Experiment gives Ag3AsO4 (P-43n) a band gap of 1.6 eV (powder).
Task: estimate the GW (G0W0@r2SCAN) result for Ag3AsO4 in P-1.
Answer: calculated widest gap near the Fermi level 1.314 eV and calculated gap between filled and empty levels 1.314 eV

In experiments on undoped In2S3 (β, I41/amd), the band gap is 2.1 eV (indirect).
Q: What does DFT (r2SCAN) give for the point defect Co$_{\mathrm{In}}$ in corundum-type In$_{2}$S$_{3}$ (1 out of 12)?
A: The calculated widest gap near the Fermi level is 1.200 eV and the calculated gap between filled and empty levels is 1.200 eV.